Calculations on Cl₄H₂Si₂ in P2₁/c with r²SCAN+rVV10 (remark: doubtful) yield a me* of 1.83 m_0.
Calculations on AsF₄ in P1 with TASK yield a calculated minimum direct band gap of 6.609 eV.
Calculations on AuLaSb in P6₃/mmc with DFT-HSE06 (remark: doubtful: it includes the strain energy of another functional's geometry) yield a formation energy of -1.1 eV per atom.
Calculations on Au₅GePb in P4/mmm with HSEsol yield an elastic modulus C33 of 152.7 GPa, an elastic modulus C44 of 6.36 GPa, a Poisson's ratio νH in the Hill approximation of 0.457, a polycrystalline longitudinal elastic wave velocity vl of 2.834 km/s, a speed of sound (shear waves, polycrystal) of 0.800 km/s and a Debye temperature from elastic wave velocities of 101.5 K.
With PET-OMat-S (machine-learned potential), we obtain for C₃Ge₇Si₄ in R3m a B0 of 89 GPa.
With vdW-DF-cx, we obtain for Al2PAs in Pmn21 a calculated minimum direct band gap of 1.634 eV.
With DFT-HSE06, we obtain for Ba3C in Cmme a volume per atom of 44 Å3/atom.
With DFT-HSE06, we obtain for Cu₂GeS₄Sr in I4̄2m a volume per atom of 21 Å3/atom. As measured, Cu2GeS4Sr (P32) has a volume of 20.81 Å³/atom (diffraction).